DFT results

vdW-DF-cx run on Mo₂SSe₃, two-dimensional structure, +1.5% uniaxial strain along a shortest lattice vector finished: theoretical Eg = 1.56 eV
GFN1-xTB (tight binding) run on GeSi₂ (space group P3̄m1, trigonal) finished: theoretical Eg = 0.39 eV
revPBE run on WS2, sheet finished: theoretical Eg = 1.76 eV
HSE06@PBE run on Ba₂SI₂ (space group Ibam, orthorhombic), -3% uniaxial strain along [010] finished: theoretical Eg = 3.83 eV
HSE06@PBE run on Al₂TaNbO₈ (space group Pnc2, orthorhombic), +1.5% biaxial strain in the (100) plane finished: theoretical Eg = 4.89 eV
DFT-HSE06 run on C (space group Fd3̄m, cubic), +1.5% biaxial strain in the (111) plane, other dimensions held finished: theoretical Eg = 5.26 eV; vs experiment: unstrained C (diamond, Fd-3m): band gap 5.48 eV (298 K)
DFT-PBE run on CaZnF₄ (space group Cmmm, orthorhombic) finished: theoretical Eg = 4.88 eV
DFT-PBEsol run on GaAlO3 (space group Cm), +1.5% biaxial strain in the (001) plane finished: theoretical Eg = 2.97 eV; vs experiment: GaAlO3 (alloy, R-3c): band gap 6.45 eV (film, XPS energy-loss onset)
DFT-PBE run on Pd₄Ge₂Si₃ (space group Amm2, orthorhombic) finished: theoretical Eg = 0.00 eV
revPBE+D3(BJ) run on Ba3Ca3InBiO2 (space group P-4m2) finished: theoretical Eg = 0.00 eV
DFT (LDA) run on cubic BaTiO3 (space group Pm-3m), +3% uniaxial strain along [111] finished: theoretical Eg = 1.66 eV; vs experiment: unstrained BaTiO3 (Pm-3m): band gap 3.41 eV (thermal gap from high-temperature equilibrium conductivity (above 600 C), conductivity minimum vs PO2)
GFN1-xTB (tight binding) run on NbWS₄ (space group Cm, monoclinic), -2.4% biaxial strain in the (100) plane finished: theoretical Eg = 0.00 eV